Computed values

* InKP2S7 (C2): RPBE+D3 (remark: doubtful) direction-averaged hole mass m_h (harmonic mean) 1.305 m_e
* TiZrSi4 (F222), uniaxially strained by +0.8% along [010]: PBEsol DOS within ~0.2 eV of E_F 0.360 states/eV per atom
* GeBi4Te7 (P-3m1), under 4 GPa pressure: rVV10 cell length a 4.343 Å, unit-cell edge length c 23.43 Å, density 7.819 g/cm^3, average distance from each atom to its closest neighbor 3.063 Å, shortest center-to-vertex distance in the Te coordination polyhedron 2.993 Å, longest Te–neighbour distance in the first coordination sphere 3.245 Å [expt.: GeBi4Te7 (hexagonal, P-3m1) at ambient pressure: density 7.61 g/cm³; GeBi4Te7 (trigonal, P-3m1) at ambient pressure: a = 4.356, c = 23.928 Å (XRD)]
* FeCo5 (P2/m): EAM (force field) volume 11.2 Å³/atom
* Sb2V2P3Cl3 (Pmm2): AM05 magnetic moment per atom 0.39 Bohr magnetons per atom
* Li2SrNb2O7 (I4/mmm), -2% biaxial strain in the (001) plane: PBE direction-averaged hole mass m_h (harmonic mean) 1.762 m_e, strain energy E_s 9.831 meV atom⁻¹, mean in-plane stress σ_∥ (positive = tensile) -6.577 GPa
* MoTa5C6 (C2/m): LAK DOS within ~0.4 eV of E_F 0.318 states/eV per atom
* zinc-blende CdTe (F-43m), -1.5% uniaxial strain along [111]: HSE06@PBE calculated VBM–CBM gap 1.22 eV [expt.: unstrained CdTe (F-43m): band gap 1.45 eV (298 K)]
* MgH2MoO5 (P-1), uniaxially strained by +2% along [001]: PBE0@PBE calculated smallest direct gap 6.673 eV
* face-centered cubic Hf: PBEsol density 13.69 g/cm^3, average distance from each atom to its closest neighbor 3.128 Å, cell length a 4.424 Å, average of the 12 shortest interatomic distances from the Hf site 3.128 Å [expt.: Hf (hcp, P63/mmc): density 13.3 g/cm³ (298 K)]
* ZrSi5N8 (Pm), biaxially strained by -2.4% in the (100) plane, cell otherwise fixed: WC calculated smallest direct gap 2.619 eV
* SiGe (P3m1): Tersoff (force field) shear modulus (VRH average) 56.40 GPa, polycrystalline Young's modulus (Hill) 138.9 GPa, elastic tensor component C11 166.6 GPa, elastic tensor component C12 52.30 GPa, elastic tensor component C13 39.88 GPa, elastic tensor component C33 178.8 GPa
* RuNb (P-6m2), constrained to the MoRu lattice: PBE DOS within ~0.2 eV of E_F 1.039 states/eV per atom, average Fermi velocity 4.636 10⁵ m/s
* Ga6P2AsSb3 (Pm): PET-MAD-S 1.6 (machine-learned potential) bulk modulus B 59 GPa
* ZrGeSi4N8 (Pm): PBE0@PBE calculated VBM–CBM gap 4.62 eV
* Ga4InN5 (Imm2): SevenNet-l3i5 (machine-learned potential) ΔH_f -0.36 eV per atom
* Bi3SbSe6, freestanding sheet, ΔL/L_0 = +2% along the in-plane direction orthogonal to a shortest lattice vector, other dimensions clamped: rSCAN calculated smallest direct gap 1.233 eV
* Mn4Li4PAs3 (P4mm): PBEsol density 4.629 g/cm^3, average distance from each atom to its closest neighbor 2.477 Å, cell length a 3.789 Å, unit-cell edge length c 12.58 Å, average distance from the Li site to its first coordination shell 2.894 Å
* Sn2LaCsS6 (P4/mmm): WC DOS within ~0.2 eV of E_F 0.191 states/eV per atom
* willemite-II Si3N4 (I-43d), +2.25% shear strain between [001] and [110]: PBE strain energy E_s 3.247 meV atom⁻¹, shearing stress (τ) 4.723 GPa
* Mg2NaRbF6 (P4/mmm): PBE0@PBE calculated smallest direct gap 9.975 eV
* rock-salt TiN (Fm-3m), (001) in-plane biaxial strain of +3%: PBE volume 10.0 Å³/atom [expt.: unstrained TiN (Fm-3m): volume 9.51 Å³/atom (diffraction)]
* HfSnSiO6 (P2), (001) in-plane biaxial strain of +2%: HSE06@PBE calculated VBM–CBM gap 4.97 eV
* karrooite (MgTi2O5) (Cmcm), -1% biaxial strain in the (100) plane: r2SCAN (remark: doubtful) electron effective mass m* 1.88 m_e